Calculated properties

Measurements on bulk CaSb2O6 (P-31m) find a band gap of 5.0 eV (powder, optical). According to HSE06@PBE, PbSb2O6-type calcium metaantimonate (11-20) (P-31m) (10.5 Å slab) has a calculated VBM–CBM gap of 3.57 eV. At the PBEsol level, a neutral Sc antisite on the Mg site in MgScAlO4 (R3m) (periodic cell with 28 atoms) shows an avg. 1NN radial relaxation around the defect (+ outward, − inward) of 0.016 Å and a maximum displacement of a host atom from its unrelaxed position of 0.087 Å. According to PBE, Mg3Zn4O7 (R3m) has a cell parameter a of 3.269 Å and a unit cell dimension c of 55.84 Å. At the PET-OMat-S (machine-learned potential) level, a neutral Se monovacancy in Cu2GaAlSe4 (I-4) (relative to the pure elements, supercell of 32 atoms) shows an E_form of 2.62 eV. According to r2SCAN, Pd3PtGeSi3 (Pm) has a calculated VBM–CBM gap of 0.00 eV. According to PBE, Mg5CdO6 (100) (C2/m) (9.2 Å slab) has a calculated VBM–CBM gap of 0.99 eV. As measured, SrHfO3 (Pnma) has a band gap of 6.1 eV (film, spectroscopic ellipsometry). According to r2SCAN, a neutral O monovacancy (site 1 of 2) in orthorhombic perovskite strontium hafnium oxide (Pnma) (periodic cell with 40 atoms) has a calculated widest band gap in the vicinity of the Fermi level of 2.960 eV and a calculated E_LUMO − E_HOMO of 1.170 eV. According to PBE, φ-AgIn2 (101) (I4/mcm) (13.4 Å slab) has a mean NN distance of 2.923 Å, a film thickness measured between the outermost atomic centers of 11.97 Å and a separation of the closest pair of atoms of 2.840 Å. According to PBE, a neutral Ge monovacancy (next to 3 Fe and 6 Sc) in ScFeGe (P31m) (relative to the pure elements, supercell of 27 atoms) has an E_form of 3.11 eV. At the PBE level, ordered Mg0.5Cd0.5Te (11-20) (R3m) (11.6 Å slab) shows an electron affinity (EA) of 3.80 eV. Experiment gives the (110) surface of GaSb (F-43m) an electron affinity of 4.06 eV (single crystal, (110) face, photoelectric threshold minus gap). At the HSE06 level, zinc-blende gallium(III) antimonide (110) (F-43m) (10.8 Å slab) shows an electron affinity (EA) of 3.81 eV. At the PET-OMat-S (machine-learned potential) level, PtAuSn8 (C222) shows an incompressibility of 50 GPa. At the PBE+D3(BJ) level, BiSbSeTe2 (R3m) shows an elastic constant C44 of 31.60 GPa. According to r2SCAN, a thin film exposing the (001) face of nickel monogermanide (with a thickness of about 9 Å) (remark: doubtful) has a density of states within about 0.2 eV of the Fermi energy of 0.455 states/eV per atom. At the PBEsol level, a neutral Cl antisite on the N site in Cu4BN2Cl (P4/mmm) (periodic cell with 32 atoms) shows a maximum displacement of a host atom from its unrelaxed position of 0.565 Å. At the PBE level, a neutral Zn monovacancy in ordered Mg0.75Zn0.25O (Cmmm) (periodic cell with 32 atoms) shows a total magnetization of the cell of 1.998 μB and a maximum atom-resolved spin moment of 0.219 μB. According to PBEsol+D3, the (11-20) surface of InAlN2 (P3m1) (8.2 Å film) (remark: doubtful: it includes the strain energy of another functional's geometry) has a surface energy per unit area of 1.86 J/m². According to PBEsol, a neutral Ti monovacancy in TiMoNi4 (F-43m) (relative to the pure elements, supercell of 24 atoms) has an E_form of 3.47 eV. At the PET-OMat-S (machine-learned potential) level, a neutral Ta monovacancy in silver tantalate (R-3c) (relative to the pure elements, supercell of 40 atoms) shows an E_form of 12.84 eV. According to LDA, a neutral Al monovacancy (next to 3 As and 1 P) in ordered AlP0.5As0.5 (R3m) (periodic cell with 52 atoms) has an avg. 1NN radial relaxation around the defect (+ outward, − inward) of -0.283 Å and a maximum displacement of a host atom from its unrelaxed position of 0.334 Å. According to PBEsol, the (110) facet of diamond (carbon) (5.1 Å layer with hydrogen surface passivation) has an E_vac − E_VBM of 3.49 eV. At the r2SCAN level, a neutral Pb antisite on the Se site (site 1 of 2) in ordered PbS0.4Se0.6 (C2/m) (periodic cell with 30 atoms) shows an avg. 1NN radial relaxation around the defect (+ outward, − inward) of 0.052 Å and a maximum displacement of a host atom from its unrelaxed position of 0.128 Å. According to PBEsol, a neutral H interstitial in CuHfTiSb3 (Pmm2) (24-atom cell, from the pure elements) has an E_form of -0.59 eV. At the r2SCAN level, a nanosheet of SnSSe (C2/m) (1 monolayer) shows an E_vac − E_VBM of 6.45 eV.